DFT results

Within r2SCAN meta-GGA, trigonal ordered Sn₀.₂₅Si₀.₇₅ (P3m1) (biaxial ε_∥ = -1.6%, (0001) plane) is found to have a lattice constant a of 3.961 Å, a lattice constant c of 6.724 Å, a density of 3.689 g/cm³, a mean distance to the nearest neighbour of 2.406 Å, a shortest distance from Sn to its first shell of neighbours of 2.507 Å and a longest distance from Sn to its first shell of neighbours of 2.600 Å.
Within WC, zinc-blende InP (F4̄3m) is found to have a mean electron mass of 0.04 m_e. Measurements on InP (F-43m) find an electron mass of 0.08 m_e (zincblende, 298 K).
Within SevenNet-l3i5 (machine-learned potential), trigonal In₃CuAg (P3m1) is found to have an elastic constant C11 of 60.10 GPa, an elastic constant C12 of 60.97 GPa, an elastic constant C13 of 48.54 GPa, an elastic constant C33 of 73.04 GPa and an elastic constant C44 of 5.44 GPa.
hexagonal MoP (P6̄m2) (pressure: 8 GPa) was studied in r2SCAN meta-GGA, where its resistivity times mean free path, ρλ (in the basal plane) equals 12.74 10⁻¹⁶ Ω m² and its resistivity times mean free path, ρλ (along c) equals 9.014 10⁻¹⁶ Ω m².
zinc-blende CdTe (biaxial ε_∥ = -1%, (110) plane) was studied in GW (G0W0 from PBEsol), where its calculated smallest direct gap equals 1.313 eV. When unstrained CdTe (F-43m) is measured, the band gap is 1.5 eV (bulk).
Within MEAM (force field), rock-salt NbC (Fm-3m) (-0.75% uniaxial strain along [001]) is found to have a volume of 12 Å³/atom. Experimentally, unstrained NbC (Fm-3m) has a volume of 11.16 Å³/atom (diffraction).
Within DFT (PBEsol), alpha-Ga₂O₃ (pressure: 3 GPa) is found to have an elastic constant C33 of 353.1 GPa, an elastic constant C44 of 85.15 GPa, a Poisson's ratio (Hill average) of 0.314, a longitudinal speed of sound in a polycrystal of 7.487 km/s, a transverse speed of sound in a polycrystal of 3.900 km/s and an elastic Debye temperature of 611.2 K. When Ga2O3 (C2/m) at ambient pressure is measured, the Debye temperature is 562 K (single crystal, from elastic constants measured by resonant ultrasound spectroscopy). When Ga2O3 (β, C2/m) at ambient pressure is measured, the Poisson's ratio is 0.295 (298 K, Voigt average of measured single-crystal stiffnesses).
Na2Li (I4/mcm) was studied in optB88-vdW, where its volume equals 31 Å³/atom.
Within HSEsol, hexagonal NiS (P6₃/mmc) (constrained to the NiSe lattice) is found to have a largest spin moment on one atom of 1.588 μB. Experimentally, unstrained NiS (hexagonal, P63/mmc) has an ordered moment of 1.7 μB (for Ni, neutron diffraction).
Within PET-MAD-S 1.6 (machine-learned potential), ringwoodite (Mg₂SiO₄) (biaxial ε_∥ = +1.6%, (001) plane) is found to have an energy relative to the unstrained cell of 5.197 meV/atom and a mean in-plane stress, positive in tension of 5.406 GPa.
Within DFT (PBE), cubic Ga₃BP₄ (P4̄3m) is found to have a calculated band gap of 1.2 eV.
Within HSE03, trigonal SnPbCdSe₃ (P3m1) is found to have a calculated band gap of 0.4 eV.
CsCl-type AlRh (uniaxially strained by -1% along [111]) was studied in DFT (PBEsol), where its volume equals 13 Å³/atom.
Within r2SCAN meta-GGA, rhombohedral Y₂C (R3̄m) (biaxial ε_∥ = -1%, (0001) plane) is found to have a resistivity times mean free path, ρλ (in the basal plane) of 15.95 10⁻¹⁶ Ω m², a resistivity times mean free path, ρλ (along c) of 45.88 10⁻¹⁶ Ω m², an energy relative to the unstrained cell of 2.651 meV/atom and a mean in-plane stress, positive in tension of -1.970 GPa.
cubic Al₃Ag (Pm3̄m) was studied in PET-OMAD-S (machine-learned potential), where its bulk modulus equals 91 GPa.
Within PET-OMAD-S (machine-learned potential), 2H-SiC (P63mc) (at 6 GPa) is found to have a volume of 10 Å³/atom. Measurements on SiC (P63mc) at ambient pressure find a volume of 10.34 Å³/atom (diffraction).
Within DFT-LDA, cubic Cu₂O (Pn3̄m) (biaxial ε_∥ = +1%, (001) plane) is found to have a volume of 12 Å³/atom. Measurements on unstrained Cu2O (Pn-3m) find a volume of 12.97 Å³/atom (diffraction).
Within DFT (PBEsol), tetragonal ordered GaP₀.₅Sb₀.₅ (P4̄m2) is found to have a volume of 24 Å³/atom.
rhombohedral LaKS₂ (R3̄m) was studied in DFT (PBEsol), where its volume equals 28 Å³/atom. Measurements on LaKS2 (R-3m) find a volume of 28.79 Å³/atom (300 K, diffraction).
rhombohedral ordered Mg₀.₅Zn₀.₅Se (R3̄m) was studied in DFT (PBEsol) (remark: doubtful), where its static permittivity equals 35.
trigonal Rh₃Al₂Be (P3̄m1) was studied in LAK (remark: doubtful: it includes the strain energy of another functional's geometry), where its energy of formation equals -1.0 eV/atom.
Within HSE06@PBE, cassiterite (SnO₂) (pressure: 4 GPa) is found to have a calculated smallest direct gap of 2.931 eV. Experiment gives SnO2 (P42/mnm) a band gap of 3.6 eV (n-type).
hcp Y was studied in DFT (PBE), where its volume equals 33 Å³/atom. Experimentally, Y (P63/mmc) has a volume of 33.79 Å³/atom (diffraction).
cubic HgTe (constrained to the CdTe lattice) was studied in MS2, where its calculated band gap equals 0.0 eV. In experiments on unstrained HgTe (zincblende, F-43m), the band gap is 0.0 eV (298 K, zero-gap, direct).
Within HSE06 hybrid DFT, trigonal ScIn₂N₃ (P3̄m1) is found to have a calculated smallest direct gap of 2.348 eV.
Within r2SCAN meta-GGA, hexagonal close-packed Sr (remark: doubtful) is found to have a resistivity from phonons at 300 K (along c) of 10.46 μΩ cm. As measured, Sr (Fm-3m) has a resistivity of 13.2 μΩ cm (polycrystal, 293 K, handbook value).
Within DFT (PBEsol), trigonal Mg₂CaSb₂ (P3̄m1) (pressure: 3 GPa) is found to have a hole mass (harmonic mean over directions) of 0.208 m_e.
Within PET-OMat-S (machine-learned potential), NbHfCN (P4/mmm) is found to have a shear modulus (Hill average) of 143.9 GPa, a Young's modulus (Hill average) of 365.4 GPa, an elastic constant C11 of 483.1 GPa, an elastic constant C12 of 230.0 GPa, an elastic constant C13 of 116.2 GPa and an elastic constant C33 of 495.8 GPa.
Within DFT (PBE), hcp Os is found to have a density of states within about 0.2 eV of the Fermi level of 0.602 states/eV per atom, a mean Fermi velocity of 7.683 10⁵ m/s, a Drude plasma energy (mean over directions) of 8.356 eV, a Drude plasma energy (in the basal plane) of 7.871 eV, a Drude plasma energy (along c) of 9.250 eV and a resistivity times mean free path, ρλ (mean over directions) of 5.594 10⁻¹⁶ Ω m².
Within DFT-LDA, NiCuAl (Imm2) is found to have a lowest optical phonon at the zone centre (negative if imaginary) of 186.1 cm⁻¹.
Within r2SCAN+rVV10, hexagonal NiSe (P63/mmc) is found to have a density of states within about 0.2 eV of the Fermi level of 0.619 states/eV per atom and a mean Fermi velocity of 4.097 10⁵ m/s.
Within r2SCAN meta-GGA, orthorhombic B₃N₂P (Imm2) is found to have a lattice constant a of 2.788 Å, a lattice constant b of 8.422 Å, a lattice constant c of 3.948 Å, a density of 3.276 g/cm³ and a mean distance to the nearest neighbour of 1.643 Å.